Simulation summary

With G0W0 from r2SCAN, we obtain for HfZr3O8 in P1 a calculated least direct gap by G0W0, before the exciton of 6.11 eV.
With r2SCANh, we obtain for monoclinic lutetium zinc gallium oxide (LuZnGaO4) in P2/m, no. 10 a calculated band gap of 3.58 eV.
Calculations on rhombohedral strontium bismuth telluride (SrBi2Te4) in R-3m, no. 166 (temperature: 600, bands: hse06, doping: 19) with Boltzmann transport at a constant relaxation time (r2SCAN's bands fitted to HSE06's, with spin-orbit coupling) yield a Seebeck coefficient with 10¹⁹ holes per cm³ at 600 K from the bands alone of 328 μV/K, a conductivity mass with 10¹⁹ holes per cm³ at 600 K of 1.01 mₑ, a complexity factor with 10¹⁹ holes per cm³ at 600 K of 0.8, a peak power factor with holes at 600 K for 10 fs of 8.1 μW/(cm K²), a peak power factor with holes at 600 K for 10 fs along the best axis of 10.7 μW/(cm K²) and a ratio of the best axis's peak power factor with holes at 600 K to the worst axis's at that doping of 3.8.
Calculations on cubic MgAg2In intermetallic in Fm-3m, no. 225 with DFT (r2SCAN) yield a bulk modulus of 80 GPa.
With r2SCAN+rVV10, we obtain for a monoclinic H3O2(0 0 1) slab in C2/c, no. 15 a surface energy of 0.47 J/m².
Measurements on CuFeO2 (R-3m) find a thermal conductivity of 6 W/(m K) (304 K). Calculations on delafossite CuFeO2 in R-3m with r2SCAN+U (remark: without scattering by spins) yield a lattice thermal conductivity along a at 300 K by the Boltzmann equation in r2SCAN+U of 16.91 W/(m K), a lattice thermal conductivity along b at 300 K by the Boltzmann equation in r2SCAN+U of 16.91 W/(m K), a lattice thermal conductivity along c at 300 K by the Boltzmann equation in r2SCAN+U of 33.93 W/(m K), a lattice thermal conductivity in its best direction at 300 K by the Boltzmann equation in r2SCAN+U of 33.93 W/(m K) and a mean lattice thermal conductivity with one isotope of each element at 300 K by the Boltzmann equation in r2SCAN+U of 22.96 W/(m K).
With r2SCAN+rVV10, we obtain for hexagonal ScCaSbTe in P63mc, no. 186 a bulk modulus of 53 GPa.
Calculations on hexagonal CaLa2Cu6 intermetallic in P6/mmm, no. 191 with DFT (r2SCAN) yield a London penetration depth without defects in r2SCAN, with any correction for spin-orbit coupling of 55 nm, a coherence length without defects in r2SCAN, with any correction for spin-orbit coupling of 926 nm, a product of λ and the phonons' mean square energy of 64.5 meV² and a logarithmic mean energy of the phonons that couple in r2SCAN, with any correction for spin-orbit coupling of 9.2 meV.
With r2SCAN, with independent particles, we obtain for orthorhombic molybdenum manganese boride (MoMn3B4) in Pmm2, no. 25 a film's extinction coefficient k at 365 nm of 2.27 and a film's refractive index n at 365 nm of 2.85.
With DFT (r2SCAN), we obtain for triclinic potassium lithium lead oxide (KLi3PbO4) in P-1, no. 2 a share of the positive part of the expansion at 300 K that modes with a negative Grüneisen parameter cancel, by r2SCAN of 0.00 %, a mean linear thermal expansion at 300 K in the full quasi-harmonic approximation by r2SCAN of 19.3 10⁻⁶/K and a product of Young's modulus and the square of r2SCAN's mean linear expansion at 300 K of 29.7 J/(m³ K²).
With r2SCAN+rVV10, we obtain for orthorhombic ZnK2Si2O6 in C2221, no. 20 a bulk modulus of 61 GPa.
Calculations on tetragonal barium gallium oxide (Ba3Ga2O6) in I4/mmm, no. 139 with DFT (r2SCAN) yield a shear modulus of 49 GPa and a Young's modulus of 128 GPa.
Calculations on hexagonal scandium ruthenium silicide (ScRuSi) in P-62m, no. 189 with DFT (r2SCAN) yield a net magnetic moment of 0.00 μB per atom.
Calculations on trigonal calcium magnesium zinc arsenide (CaMgZnAs2) in P3m1, no. 156 with r2SCAN+rVV10 yield a bulk modulus of 61 GPa.
With DFT-PBEsol, we obtain for Sr11Ga4Sn3 in Fm-3m a formation energy of -0.52 eV per atom.
Calculations on AuScO2 in R-3m with DFT (r2SCAN) yield a density of 8.24 g/cm³ and a cohesive energy of 5.71 eV/atom.